{"formula": "Ta3Ru", "sg": "Fm-3m", "case": "on the lattice of Ta3Nb", "xc": "SCAN+rVV10", "near-Fermi-level density of states (DOS, window half-width ≈ 0.2 eV) [states/eV per atom]": 0.668, "mean Fermi velocity ⟨v_F⟩ [10⁵ m/s]": 4.846}
{"formula": "Mn₂CuMoO₆", "sg": "R3", "xc": "DFT (r2SCAN)", "remark": "doubtful", "frequency of the lowest Γ-point optical mode (negative values denote imaginary frequencies) [1/cm]": -73.41}
{"formula": "BeZn₂Se₃", "sg": "P3m1", "xc": "DFT (r2SCAN)", "remark": "without LO-TO splitting", "highest Γ-point phonon frequency [1/cm]": 519, "measured": "BeZn2Se3 (alloy, F-43m): highest zone-centre phonon 466 cm⁻¹ (Raman backscattering)"}
{"formula": "Si2CN4", "sg": "Aea2", "case": "-1.2% uniaxial strain along [100]", "xc": "DFT-PBEsol", "strain-induced change in total energy [meV/atom]": 0.799, "σ (uniaxial, tension positive) [GPa]": -1.579}
{"formula": "Ca₄ZnO₅", "sg": "I4", "xc": "DD-r2SCANH", "calculated E_g [eV]": 6.1}
{"formula": "Cs₂CdZrO₄", "sg": "I4̄", "xc": "DFT-PBEsol", "E_form [eV per atom]": -2.1}
{"formula": "Sr₂Cu₂NiO₂Se₂", "sg": "I4/mmm", "xc": "DFT-PBEsol", "E_form [eV per atom]": -1.3}
{"formula": "Sr₂AgAuO₄", "sg": "C2/m", "case": "(100)-plane biaxial strain: +1%", "xc": "hybrid DFT (HSE06)", "calculated lowest direct bandgap [eV]": 1.960, "strain-induced change in total energy [meV/atom]": 1.343, "average of the two in-plane principal stresses (tension taken as positive) [GPa]": 1.384}
{"formula": "Ga₂SeS", "sg": "R3m", "case": "uniaxial [11̄00] strain of +1%, laterally clamped", "xc": "HSE06+D3(BJ)", "calculated E_g [eV]": 1.8}
{"formula": "PbZnSSe", "sg": "P6₃mc", "case": "external pressure of 1 GPa", "xc": "rVV10", "frequency of the lowest Γ-point optical mode (negative values denote imaginary frequencies) [1/cm]": 18.33}
{"formula": "LiSr₂CuAs₂", "sg": "P6̄m2", "xc": "DFT-PBEsol", "frequency of the lowest Γ-point optical mode (negative values denote imaginary frequencies) [1/cm]": 93.31}
{"formula": "Ti₄Zn", "sg": "I4/mmm", "case": "(100)-plane biaxial strain: +2.4%", "xc": "HSEsol", "near-Fermi-level density of states (DOS, window half-width ≈ 0.2 eV) [states/eV per atom]": 0.804, "strain-induced change in total energy [meV/atom]": 15.21, "average of the two in-plane principal stresses (tension taken as positive) [GPa]": 5.921}